First-principles data

Within MACE-MPA-0 (machine-learned potential), tetragonal manganese zinc oxide MnZnO$_2$ in I4$_1$/amd, tetragonal (remark: without LO-TO splitting) is found to have a highest-frequency Γ mode without LO–TO splitting of 406 cm-1.
orthorhombic magnesium cadmium zinc oxide MgCdZn$_2$O$_4$ in Amm2, orthorhombic was studied in GW (G0W0 from PBE), where its calculated electronic band gap equals 1.61 eV.
orthorhombic AlB$_2$N$_3$ in Cmcm, orthorhombic was studied in PET-MAD-S 1.6 (machine-learned potential) (remark: doubtful: it includes the strain energy of another functional's geometry), where its formation energy from the elements equals -1.11 eV/atom.
zincblende AsIn in F$\bar{4}$3m, cubic was studied in PBE+D3(BJ), where its V/N equals 28.6 Å³ per atom. In experiments on it, the volume is 27.79 Å³/atom (diffraction).
Within r2SCAN+rVV10, rhombohedral tantalum vanadium molybdenum oxide TaVMo$_2$O$_{11}$ in R3m, rhombohedral (remark: doubtful: it includes the strain energy of another functional's geometry) is found to have a formation energy from the elements of -2.40 eV/atom.
zincblende GeSi was studied in DFT (PBEsol) (remark: doubtful: it includes the strain energy of another functional's geometry), where its formation energy from the elements equals 0.02 eV/atom.
orthorhombic copper gallium selenide CuGaSe$_2$ in Pmn2$_1$, orthorhombic was studied in r2SCAN+D3(BJ), where its calculated electronic band gap equals 0.00 eV. In experiments on CuGaSe2 (chalcopyrite, I-42d), the band gap is 1.68 eV.
Within r2SCAN meta-GGA, cubic Fe$_2$GeO$_4$ in Fd$\bar{3}$m, cubic is found to have a density of states N(E) averaged over approximately E$_F$ ± 0.4 eV of 0.370 states/eV per atom, a spin polarisation in the vicinity of the Fermi level of -98.84 % and a maximum atom-resolved spin moment of 3.636 μ_B. Measurements on it find an ordered moment of 4.05 μB (for Fe, the largest amplitude of a modulated moment, at 1.8 K, by neutron diffraction, on a powder).
Within PBEsol+D4, Au2AsCl in R3m is found to have a formation energy from the elements of 0.14 eV/atom.
rhombohedral Al$_2$BiP in R3m, rhombohedral (+1.5% biaxial strain in the (11-20) plane) was studied in DFT (PBE), where its lattice constant a equals 4.237 angstrom, its cell length c equals 21.09 angstrom, its ρ equals 4.521 g/cc, its mean nearest-neighbour distance equals 2.504 angstrom, its shortest P–neighbor distance in the first coordination shell equals 2.408 angstrom and its longest P–neighbour distance in the first coordination sphere equals 2.549 angstrom.
trigonal C$_2$SiV in P3m1, trigonal was studied in PET-OMat-S (machine-learned potential), where its C44 equals 49.69 GPa, its Voigt-Reuss-Hill Poisson ratio ν$_{VRH}$ equals 0.319, its longitudinal sound speed in the polycrystalline material equals 8.911 km/s, its shear sound speed (polycrystalline) equals 4.591 km/s and its Θ$_D$ (elastic) equals 687.4 K.
A 2D sheet of molybdenum telluride MoTe$_2$ was studied in DFT-LDA, where its EA equals 3.91 eV.